Computed values

Crystal	Symmetry	System	experiment	Theory	Remark	V/N [Å³/atom]
Ge5C3	No. 38	at 5 GPa	-	GFN1-xTB (tight binding)	doubtful: it relaxed to a cell whose proportions differ from the given one's by over 8%	15.2
zinc-blende GaAs	No. 216	-	volume 22.59 Å³/atom (diffraction)	PBE+D3(BJ)	-	23.1
strontium lead titanium oxide SrPbTi2O6	No. 25	-	-	SevenNet-0 (machine-learned potential)	-	14.0
AuBiTe2O8	P2	at 4 GPa	-	SevenNet-0 (machine-learned potential)	-	13.9
vanadium niobium tantalum oxide VNb2TaO8	No. 10	-1.5% biaxial strain in the (100) plane	-	MACE-MPA-0 (machine-learned potential)	-	12.0
tantalum arsenide TaAs	No. 109	-3% biaxial strain in the (110) plane	-	GGA-PBEsol	-	16.3
intermetallic NbRu3Al2	No. 65	-	-	MACE-MPA-0 (machine-learned potential)	-	14.6
ScBN2	R3	-	-	PBE+D3(BJ)	-	11.7
lanthanum zirconium titanium oxide La2ZrTiO7	No. 36	-	-	MACE-MPA-0 (machine-learned potential)	-	14.1
Sn4PbSeTe4	No. 139	-	-	GGA-PBEsol	-	30.5
intermetallic CdPd2	No. 227	-	-	r²SCAN	-	17.2
ordered Mg0.5Zn0.5SnO3	No. 146	-	-	GGA-PBEsol	-	11.4